Computed values

- BiSb$_{3}$SeTe$_{5}$ [Cm, monoclinic]: HSE06@PBE calculated energy separation between the highest filled and lowest empty states 0.033 eV
- ordered ZnS$_{0.5}$Te$_{0.5}$ [P3m1, trigonal]: GLLB-SC calculated minimum vertical band gap 0.871 eV
- NiPdSi$_{2}$ [P2$_{1}$, monoclinic], (100)-oriented surface, thickness t = 9.0 Å: LDA surface formation energy 1.38 J/m2
- GaHf$_{2}$ [I4/mcm, tetragonal]: GGA-PBEsol formation enthalpy -0.44 eV/atom
- Ni$_{2}$KSe$_{2}$ [I4/mmm, tetragonal], Mg substituting for Ni, 1 of 10 replaced: r²SCAN ΔE$_{sub}$ -1.67 eV
- In2SbAs [I-42d]: r2SCAN+SOC density of electronic states g(E) within roughly 0.4 eV on either side of the Fermi level 0.411 states/eV per atom
- CuCaP [P6$_{3}$/mmc, hexagonal]: optB86b-vdW (remark: doubtful) density of electronic states g(E) within roughly 0.2 eV on either side of the Fermi level 0.093 states/eV per atom
- Al$_{3}$Sb$_{2}$P [Cmc2$_{1}$, orthorhombic], (100)-oriented surface, thickness t = 12.5 Å: HSE calculated minimum vertical band gap 1.931 eV
- HfSSe, neutral Hf vacancy in a sheet, 36 atoms per supercell: GGA-PBE (remark: doubtful) E$_{vac}$ − E$_{CBM}$ 6.05 eV
- D019 Fe$_{3}$Ge, (0001)-oriented surface, thickness t = 6.2 Å: GGA-PBE density of electronic states g(E) within roughly 0.2 eV on either side of the Fermi level 0.824 states/eV per atom, spin polarization ratio near the Fermi energy -18.19 %, largest local magnetic moment (spin contribution) 2.276 μ_B
- low cristobalite (SiO$_{2}$), (001)-oriented surface, thickness t = 10.3 Å: LDA calculated minimum vertical band gap 3.719 eV; vs experiment: bulk SiO2 (P42/mnm): optical gap = 8.75 eV (single crystal, 290 K, optical absorption threshold)
- WTaGe$_{2}$Si$_{2}$ [Cm, monoclinic]: LAK density of electronic states g(E) within roughly 0.4 eV on either side of the Fermi level 0.231 states/eV per atom